| compound | symmetry | system | theory | remark | result | lab value |
|---|---|---|---|---|---|---|
| ordered Sc0.5Ga0.5N | No. 156 | +3% isotropic strain within the (11-20) plane | GLLB-SC | doubtful | m_h* (harmonic average over directions) 0.965 m_e | - |
| ThAl | Cmcm | - | r²SCAN | - | volume 26.9 Å3/atom | - |
| Ca2H3PO6 | P-62m | +2.4% uniaxial strain along [0001] | PBE0@PBE | - | calculated minimum direct band gap 4.238 eV | - |
| InAlSb2 | P3m1 | - | PET-OMat-S (machine-learned potential) | - | incompressibility 42 GPa | - |
| SiPH6F | - | freestanding sheet | TPSS | - | conduction-band effective mass 1.21 m_e | - |
| K3Cu3As2 | R-3m | -3% biaxial strain in the (0001) plane | r²SCAN | - | calculated energy gap 1.24 eV | - |
| chalcopyrite silver gallium selenide | - | - | HSE06 | - | calculated minimum direct band gap 1.231 eV | band gap = 1.79 eV (single crystal, 80 K, optical absorption edge) |
| A15 IrNb3 | - | -2.4% isotropic strain within the (001) plane | r²SCAN | doubtful: the k-mesh, or the interpolation on it, may be too coarse | DOS near E_F (about ±0.2 eV) 0.592 states/eV per atom | - |
| β-cobalt | - | - | PBEsol | doubtful | c12 198.2 GPa; Poisson's ratio (Voigt–Reuss–Hill average) 0.292; longitudinal wave speed c_L in a polycrystal 6.597 km s⁻¹ | C12 = 160 GPa (298 K), Poisson's ratio = 0.337 (β (fcc), 298 K); Co (fcc + hcp): longitudinal speed of sound = 5.749 km/s (polycrystal, cast, mixed 33% fcc and 67% hcp) |
| ReW3S2Se6 | No. 6 | +1% isotropic strain within the (001) plane | PBE+D3(BJ) | - | longest S bond length in the first coordination shell 2.426 Å; strain perpendicular to the (001) plane -0.491 % | - |
| NbZrHfN3 | No. 164 | - | MACE-MPA-0 (machine-learned potential) | - | volume 11.6 Å3/atom | - |
| TiZrBa2O6 | No. 38 | -1.5% isotropic strain within the (001) plane | rev-vdW-DF2 | doubtful | m_h* (harmonic average over directions) 1.247 m_e | - |
| CuMgP | No. 189 | - | PBE | - | lowest optical phonon frequency at Γ (imaginary shown as negative) 83.33 cm⁻¹ | - |
| ordered Ta1.5Nb0.5O5 | No. 6 | +1.5% shear deformation between [100] and [010] | PBE | - | conduction-band effective mass 0.66 m_e | - |
| cubic perovskite barium ruthenate | No. 221 | - | PBEsol | - | density of states at the Fermi level 0.562 states/eV per atom; degree of spin polarisation around E_F 4.41 %; Hill-averaged shear modulus G_H 91.23 GPa; Young's modulus (Voigt–Reuss–Hill average) 232.5 GPa; c11 289.3 GPa; c12 112.8 GPa | - |
| Cd2SSe | P3m1 | +1.6% biaxial strain in the (10-10) plane | Stillinger-Weber (force field) | - | volume 26.8 Å3/atom | - |